DFT results

Q: What does HSE give for Mg$_2$CdZnTe$_4$ [I$\bar{4}$2m] (under biaxial strain of -2% in the (001) plane)?
A: The volume per atom is 32.3 Å^3/atom.

Task: estimate the DFT-LDA result for C11b NbSi$_2$.
Answer: volume per atom 14.3 Å^3/atom
Experiment gives NbSi2 (P6222) a volume of 14.60 Å³/atom (diffraction).

Task: estimate the HSE result for Cu$_2$O [Fd$\bar{3}$m].
Answer: volume per atom 25.1 Å^3/atom
In the lab, Cu2O (Pn-3m) shows a volume of 12.96 Å³/atom (diffraction).

Q: What does HSE give for MgIn$_2$Se$_2$Te$_2$ [C2]?
A: The volume per atom is 32.6 Å^3/atom.

Task: estimate the PET-OMAD-S+D3(BJ) (machine-learned potential) result for C12H18Cd2Cl4N6Se2 [P-1].
Answer: volume per atom 11.6 Å^3/atom

Q: What does r²SCAN give for LaMnNP [P4/nmm] (nonmagnetic calculation)?
A: The volume per atom is 14.7 Å^3/atom.

Task: estimate the optB88-vdW result for VNi$_7$Ge$_2$ [I4/mmm] (P = 2 GPa).
Answer: volume per atom 12.6 Å^3/atom

Q: What does OFR2 give for In$_3$Al$_2$BP$_6$ [P3m1] (P = 6 GPa)?
A: The volume per atom is 20.1 Å^3/atom.